Calculated properties

Formula & Space group & System & Functional & Remark & Result & observed \\
\hline
Gd3Au2In & P-3m1, No. 164 & - & r2SCAN meta-GGA & - & bulk modulus 77 GPa & - \\
BaAgTiRuO6 & Pmm2, No. 25 & - & r2SCAN meta-GGA & - & magnetic moment 0.0 μB/atom & - \\
tungsten mononitride & Pm-3m, No. 221 & - & r2SCAN meta-GGA & - & bulk modulus 374 GPa & WN (P-6m2): bulk modulus = 342 GPa (powder, hydrostatic volume compression) \\
Lu4O5S & P-3m1, No. 164 & - & HSE06 hybrid DFT & - & computed least direct gap 4.34 eV & - \\
Ba4Cu3MnO12 & Im-3m, No. 229 & - & r2SCAN meta-GGA & - & formation energy -1.7 eV/atom & - \\
BaFeCoGe2 & P4/nmm, No. 129 & - & r2SCAN meta-GGA & - & magnetic moment 0.0 μB/atom & - \\
SrWO2N & Imma, No. 74 & - & DFT (PBE) & - & magnetic moment 0.0 μB/atom & - \\
La4Pt3 & I-43d, No. 220 & - & DFT (PBEsol) & - & formation energy -1.0 eV/atom & - \\
La2Co2O3Se2 & I4/mmm & element: Co & PBEsol+U+V & - & mean U by linear response 6.72 eV; mean V to the ligands by linear response 0.40 eV; d share of the valence-band top by PBEsol+U+V 4 % & - \\
Ac2AgIn & Fm-3m, No. 225 & - & r2SCAN meta-GGA & - & magnetic moment 0.0 μB/atom & - \\
SrPdF4 & I4/mcm & - & r2SCAN meta-GGA & - & density 4.95 g/cm³; cohesive energy 4.41 eV/atom & density = 5 g/cm³ (KBrF4 type, X-ray) \\
Ca4NiO5 & R-3m & - & r2SCAN meta-GGA & - & formation energy -2.8 eV/atom & - \\
BaLaAgS3 & Cmcm & - & r2SCAN+rVV10 & - & formation energy -2.0 eV/atom & - \\
Ca2Y2BeN4 & I4/mmm, No. 139 & - & r2SCAN meta-GGA & - & volume 14 Å³/atom & - \\
BeHPO4·H2O & Cc, No. 9 & - & HSE06 hybrid DFT & - & computed band gap 7.4 eV & - \\
YCo3Zn2 & P6/mmm, No. 191 & - & r2SCAN meta-GGA & - & largest atomic moment 1.68 μB; magnetisation 0.54 T; size of the spin polarisation at Fermi level 3 %; lead of parallel spins over the best other order 37.6 meV per magnetic atom & - \\
BeFeF4 & I-4, No. 82 & - & PBE+U & without LO-TO splitting & highest zone-center phonon 746 cm-1 & - \\
BaPtF6 & R-3m & - & HSE06 hybrid DFT & - & formation energy -2.6 eV/atom & - \\
La2NiCoO6 & P-1 & - & r2SCAN+U & - & density 6.97 g/cm³ & - \\
rubidium lead trichloride & Cmcm, No. 63 & - & r2SCAN+rVV10 & - & computed band gap 4.1 eV & - \\
lithium difluorophosphate & P4_2mc, No. 105 & - & r2SCAN meta-GGA & - & density 2.24 g/cm³; energy above competing phases 24 meV/atom; cohesive energy 4.72 eV/atom & - \\
MgCoH3 & Pm-3m & - & DFT (PBE) & - & density 4.00 g/cm³; energy above competing phases 27 meV/atom; cohesive energy 2.85 eV/atom; states at Fermi level 0.20 per eV per atom & - \\
NbRuB & Pmma, No. 51 & - & r2SCAN meta-GGA & - & formation energy -0.6 eV/atom & - \\
Zr2Co17 & R-3m & - & DFT (PBE) & - & magnetic moment 1.3 μB/atom & - \\
KBS3 & P2_1/c, No. 14 & - & r2SCAN meta-GGA & - & density 2.15 g/cm³; energy above competing phases 12 meV/atom; cohesive energy 4.01 eV/atom & - \\
Li2MgCr2O8 & P-3 & - & r2SCAN meta-GGA & - & magnetic moment 0.0 μB/atom & - \\
Ba2IrH5 & I4mm, No. 107 & - & r2SCAN meta-GGA & - & formation energy -0.7 eV/atom & - \\
Mn5Co8Al3 & Pm-3m, No. 221 & - & r2SCAN meta-GGA & - & largest atomic moment 3.05 μB; magnetisation 1.28 T; size of the spin polarisation at Fermi level 99 %; lead of parallel spins over the best other order 47 meV per magnetic atom & - \\
NH4BH4 & F-43m, No. 216 & - & DFT (PBE) & - & volume 10 Å³/atom & - \\
Hf2TaN2 & R3m & - & r2SCAN meta-GGA & - & magnetic moment 0.0 μB/atom & - \\
Li2MgSnS4 & P2_1/c, No. 14 & - & HSE06 with spin-orbit coupling & - & computed band gap 3.4 eV & - \\
Li4NiFe3O8 & C2/m, No. 12 & - & r2SCAN meta-GGA & - & density 4.46 g/cm³; energy above competing phases 39 meV/atom; cohesive energy 4.76 eV/atom & - \\